Calculated properties

Crystal; Space group; Case; experiment; Theory; Cell volume per atom [Å³/atom]
BaAlAs2O8; P-3m1; -; -; r²SCAN; 15
cubic perovskite BaNbO3; -; -; volume 13.18 Å³/atom (diffraction); GGA-PBEsol; 13
GaAl5SbAs5; #156; -1.5% (0001) biaxial strain; -; SevenNet-0 (machine-learned potential); 24
Bi5SbWO12; P1; +1.5% biaxial strain in the (010) plane; -; GGA-PBEsol; 15
alpha-magnesium sulphate; -; -; volume 10.96 Å³/atom (4 K, diffraction); GGA-PBEsol; 12
Ti7Cr; Cmmm; -; -; GGA-PBEsol; 16
V5Ge; #65; -; -; PET-MAD-S 1.6 (machine-learned potential); 13
Mg3Hf2Ru; #123; -; -; PET-OMat-S (machine-learned potential); 21
Ti6Zn2AlIn3; I4mm; -; -; GGA-PBEsol; 17
Ge3Si7; #160; -; -; r2SCAN-L; 21
AlB2-type scandium diboride; -; -; volume 10.08 Å³/atom (diffraction); TM; 10
Ca3GaO; #221; -; -; MACE-MPA-0 (machine-learned potential); 22
Pb2CdSnS4; #166; -; -; PET-OMat-S (machine-learned potential); 25
Na2LiZr3Rh3Sn3; #44; -; -; GGA-PBEsol; 17
Cs2MoOF5; #107; -; -; HSE06; 22
Ti3Zn2NiInAl2; Amm2; -; -; HSE06; 15
Al2HfN2; #12; -; -; rVV10; 12
ideal β-cristobalite GeO2; Fd-3m; -; GeO2 (P42/mnm): volume 9.21 Å³/atom (diffraction); r²SCAN; 21
AgInSb; #46; -; -; LDA; 22
Au3TaSe2Te2; #35; -; -; PET-MAD-S 1.6 (machine-learned potential); 29
tetragonal SrHfO3; I4/mcm; +0.75% biaxial strain in the (110) plane; -; r²SCAN; 14
AlGa2NAs2; Imm2; +1.5% uniaxial strain along [100]; -; SevenNet-l3i5 (machine-learned potential); 19
Mg3ZnO4; Pmmm; -; -; vdW-DF2; 10
SiGe; #69; -1% (001) biaxial strain; -; AM05; 23